First-principles data

When an isolated sheet of CdCl$_2$ (cadmium chloride) is calculated with HSE06@PBE, the ionization potential (IP) is 9.0 eV.
We ran SevenNet-l3i5 (machine-learned potential) on cubic Fe$_5$Mo$_3$ intermetallic (Im$\bar{3}$m) ((111) plane strained biaxially by +1.2%) and found that its E(ε) − E(0) is 4.728 meV/atom and its average in-plane stress (σ$_{xx}$ + σ$_{yy}$)/2 (tensile > 0) is 4.934 GPa.
When orthorhombic Ni$_3$Al$_2$TiO$_8$ (nickel aluminum titanium oxide) (Pmc2$_1$) is calculated with PBE+U, the average volume per atom is 11 Å^3/atom.
We ran GFN1-xTB (tight binding) on rhombohedral In$_5$P$_4$Sb (R3m) ((0001) plane strained biaxially by -2%) and found that its E(ε) − E(0) is 7.172 meV/atom and its average in-plane stress (σ$_{xx}$ + σ$_{yy}$)/2 (tensile > 0) is -2.089 GPa.
We ran rigid-ion Morse (force field) on tetragonal Mg$_2$TiO$_4$ and found that its average volume per atom is 11 Å^3/atom.
When InAlSe2 (Cm) (-2% uniaxial strain along [100]) is calculated with PBE+D3(BJ), the longest In–neighbour distance in the first coordination sphere is 2.764 Å and the mean strain normal to the load axis is 1.901 %.
When β-Si3N4 (P63/m) (started as P63) is calculated with MACE-MPA-0 (machine-learned potential), the average volume per atom is 11 Å^3/atom. When it is measured, the volume is 10.39 Å³/atom (200 K, diffraction).
When hexagonal HfPtGe (hafnium platinum germanide) (P$\bar{6}$2m) (under an applied pressure of 2 GPa) is calculated with GGA-PBE, the calculated E$_g$ is 0.0 eV.
When monoclinic SiGe$_3$O$_8$ (C2) is calculated with GGA-PBE, the electron effective mass is 0.50 m₀.
When cubic TaGe (tantalum germanide) (F$\bar{4}$3m) is calculated with LDA+SOC, the average DOS within approximately ±0.2 eV of the Fermi level is 0.888 states/eV per atom and the average Fermi velocity is 3.452 10⁵ m/s.
We ran BLYP on Ag2GaVTe4 (I-4) (+1% uniaxial strain along [001]) and found that its calculated E$_g$ is 0.3 eV.
We ran GGA-PBE on MnIrSi (Pnma) and found that its average DOS within approximately ±0.4 eV of the Fermi level is 0.544 states/eV per atom, its spin polarization near the Fermi level is -16.86 % and its maximum site-projected spin moment is 3.142 Bohr magnetons. In the lab, MnIrSi (Pnma) shows an ordered moment of 3.8 μB (for Mn, non-collinear cycloidal magnetic structure, neutron scattering).
We ran GW (G0W0@PBEsol) on trigonal GeSi$_2$ (P$\bar{3}$m1) ((0001) plane strained biaxially by -2%) and found that its calculated E$_g$ is 0.8 eV.
When trigonal Ag$_6$Al$_5$GaO$_{12}$ (silver aluminum gallium oxide) (P$\bar{3}$1m) is calculated with HSE06@PBE, the calculated E$_g$ is 2.7 eV.
We ran GGA-PBEsol on SrMgF4 (R-3m) and found that its formation energy is -3.6 eV atom⁻¹.
We ran rSCAN on face-centered cubic Sb and found that its average DOS within approximately ±0.2 eV of the Fermi level is 0.690 states/eV per atom and its average Fermi velocity is 14.04 10⁵ m/s.